Calculated properties

At the AM05 level, Cu8O2SeS (No. 216) shows a ΔHf of 0.0 eV/atom.

According to DFT-PBE, the orthorhombic Ti3Sn (001) surface (7.1 Å slab) has a ⟨dNN⟩ of 2.823 Å, a separation of the film's two opposite outermost atomic planes of 5.279 Å and a separation of the closest pair of atoms of 2.763 Å.

At the DFT-PBE level, W2MoSiGe5 (No. 5) shows an atomic volume of 15 Å^3/atom.

At the PET-OMAD-S (machine-learned potential) level, a neutral Ta-on-Ru antisite in TaRu3 (Pm-3m) (32-atom cell, Ru-rich) shows a defect formation enthalpy ΔHf of 1.0 eV.

According to PBE+D3(BJ), InGa3Se4 (P3m1) has an atomic volume of 26 Å^3/atom.

According to DFT-PBE, silica (SiO2) (No. 82) has an atomic volume of 16 Å^3/atom. Experiment gives SiO2 (P3221) a volume of 13.03 Å³/atom (diffraction).

According to r2SCAN+SOC, a neutral Sn vacancy in Cu3Sn (P63/mmc) (24-atom cell, Cu-rich) (remark: doubtful: it includes the strain energy of another functional's geometry) has a defect formation enthalpy ΔHf of 1.7 eV.

At the PET-OMat-S (machine-learned potential) level, the (001) surface of pyrite-type NiS2 (Pa-3) (5.5 Å film) shows a specific surface energy of 0.2 J m-2.

At the DFT-r2SCAN level, Hf3Ni2Si3 (Cmcm) shows an atomic volume of 15 Å^3/atom. As measured, Hf3Ni2Si3 (Cmcm) has a volume of 15.35 Å³/atom (diffraction).

At the DFT-PBEsol level, ordered Sc0.4In0.2Al0.2Ga0.2N (No. 12) shows a directional harmonic mean hole mass ⟨1/mh*⟩⁻¹ of 0.665 m_e and a mixing energy relative to Sc2InAl2N5 and Sc2InGa2N5 in the R-3m structure of 3.303 meV/atom.

According to DFT-PBE, the neutral indium self-interstitial (In_i) in ordered CuIn0.5Ga0.5Te2 (No. 82) (32-atom supercell) has a calculated energy gap between occupied and unoccupied states of 0.000 eV.

At the DFT-PBE level, CoPdSi2 (No. 4) shows a ΔHf of -0.4 eV/atom.

At the PBE0+D3(BJ)-ATM level, the NbVO5 (010) surface (No. 8) (7.4 Å slab) shows an IP of 8.5 eV.

At the DFT-PBEsol level, the wurtzite cadmium sulfide (10-10) surface (3.6 Å slab) shows an IP of 5.7 eV. When CdS (P63mc) is measured, the ionisation energy is 7.26 eV (photoemission).

At the WC level, TiV3Co8Sn4 (No. 221) (remark: doubtful: it includes the strain energy of another functional's geometry) shows a ΔHf of -0.2 eV/atom.

At the DFT-PBE level, ordered Mo0.75W0.25Si2 (No. 71) shows a DOS near EF (about ±0.4 eV) of 0.118 states/eV per atom.